Computed values

[DFT-PBEsol] Mn2IrCo2PdGa2 [No. 42]: E_form = -0.2 eV/atom
[PET-OMat-S (machine-learned potential)] MoCoGaC [No. 187]: Debye characteristic temperature from elastic data = 467.7 K
[PET-MAD-S 1.6 (machine-learned potential)] Au8In3Sn [No. 160] (remark: without LO-TO splitting): highest-frequency Γ mode without LO–TO splitting = 198 cm⁻¹
[DFT-r2SCAN] Ti2PtNiSi2 [R3m], +2.4% uniaxial strain along [11-20], other dimensions held: mean distance to the closest neighbouring atom = 2.432 Å, distance from platinum to the closest atom in its first coordination shell = 2.512 Å, maximum first-shell bond length around platinum = 2.558 Å
[DFT-HSE06] carbon diselenide [No. 164] (remark: doubtful: it includes the strain energy of another functional's geometry): energy difference ΔE with respect to the Pnma phase = 884.8 meV atom⁻¹
[PET-OMat-S (machine-learned potential)] PdAgSn6 [P-1]: volume = 25 Å^3/atom
[PET-OMat-S (machine-learned potential)] NbMo4Co [No. 216] (remark: not the ground state): isotropic shear modulus μ (Hill approximation) = 41.93 GPa, VRH Young's modulus = 117.0 GPa, c11 = 222.6 GPa, c12 = 167.7 GPa, c44 = 55.70 GPa, Poisson's ratio (Voigt–Reuss–Hill average) = 0.395
[DFT-r2SCAN] Mg2V2O7 [P-1]: volume = 12 Å^3/atom; vs observed: volume 12.13 Å³/atom (diffraction)
[rVV10] NbWMoSe6 [P3m1], on the lattice of NbWMoS6: incompressibility = 109 GPa
[r²SCAN+D3(BJ)] CuSiO3 [Pmma] (remark: not the ground state): volume = 11 Å^3/atom; vs observed: CuSiO3 (R-3): volume 15.50 Å³/atom (diffraction)
[DFT (LDA)] MgMoN2 [P63/mmc], +3% biaxial strain in the (0001) plane, other dimensions held (remark: doubtful: the gap is so narrow that the bands may be inverted): directionally averaged hole effective mass (harmonic mean) = 0.393 m_e
[DFT-HSE06] Y2Nb2SiO9 [C2/m]: calculated lowest direct bandgap = 1.442 eV
[M08-HX] C6H4FNO2 [P-1], at 1.5 GPa: calculated E_gap = 7.2 eV
[DFT-r2SCAN] CsRb3P2Cl10 [Pmm2]: volume = 31 Å^3/atom
[mTASK] SiCl3 [No. 148] (remark: doubtful): directionally averaged hole effective mass (harmonic mean) = 2.885 m_e
[DFT (LDA)] Y2ScAlO6 [R-3], -1.6% uniaxial strain along [0001]: calculated E_gap = 4.2 eV
[DFT-PBEsol] Re3Fe3Ga2 [No. 47]: density = 13.76 g/cc, mean distance to the closest neighbouring atom = 2.552 Å, a-axis length = 3.126 Å, b lattice parameter = 4.096 Å, cell parameter along the c axis = 8.156 Å, average of the 12 shortest interatomic distances from the Re site = 2.684 Å
[DFT-HSE06] chalcopyrite zinc germanium arsenide [No. 122], uniaxial strain ∥ [100]: +2.4%: calculated E_gap = 0.9 eV; vs observed: unstrained ZnGeAs2 (chalcopyrite, I-42d): band gap 1.15 eV (at Γ)
[DFT-r2SCAN] Pb2SnS2Te [No. 156]: E_form = -0.5 eV/atom
[DFT-PBEsol] Fe6GaCd [No. 123]: near-Fermi-level density of states (DOS, window half-width ≈ 0.2 eV) = 0.723 states/eV per atom, spin polarization near the Fermi level = -35.86 %, maximum local spin moment = 2.548 Bohr magnetons
[DFT-r2SCAN] NbW4Mo5 [No. 123], uniaxial strain ∥ [001]: -1%: mean transverse normal strain = 0.238 %
[WC] Hf2InN [R-3m], +1% uniaxial strain along [11-20]: near-Fermi-level density of states (DOS, window half-width ≈ 0.2 eV) = 0.381 states/eV per atom
[BEEF-vdW] KHSe [No. 11] (remark: doubtful: it relaxed to a cell whose proportions differ from the given one's by over 8%): electron band mass = 0.37 m_e
[MACE-MPA-0 (machine-learned potential)] Cu4Al3Sn3 [No. 156] (remark: without LO-TO splitting): highest-frequency Γ mode without LO–TO splitting = 242 cm⁻¹
[r²SCAN0] CdZnSeTe [No. 9]: calculated E_gap = 2.7 eV
[DFT-r2SCAN] Hf3Zr3GeSi2 [No. 189], (11-20)-plane biaxial strain: +1.5%: near-Fermi-level density of states (DOS, window half-width ≈ 0.2 eV) = 0.525 states/eV per atom, E_strain = 6.740 meV atom⁻¹, direction-averaged in-plane stress σ_ip (positive for tension) = 3.469 GPa
[RPA@r²SCAN] BaVAsO6 [P312]: E_form = -2.3 eV/atom
[SevenNet-0 (machine-learned potential)] La6GePb2 [No. 38] (remark: doubtful; without LO-TO splitting): highest-frequency Γ mode without LO–TO splitting = 133 cm⁻¹
[RPA@r²SCAN] cubic vanadium carbide (remark: doubtful: it includes the strain energy of another functional's geometry): energy difference ΔE with respect to the Cmcm phase = -498.5 meV atom⁻¹
[SevenNet-0 (machine-learned potential)] PtTe [No. 194]: volume = 22 Å^3/atom; vs observed: volume 19.93 Å³/atom (diffraction)
[DFT-PBEsol] YCuC [No. 131]: E_form = -0.2 eV/atom
[PET-OMat-S (machine-learned potential)] Ni6PtPd [Fm-3m] (remark: without LO-TO splitting): highest-frequency Γ mode without LO–TO splitting = 281 cm⁻¹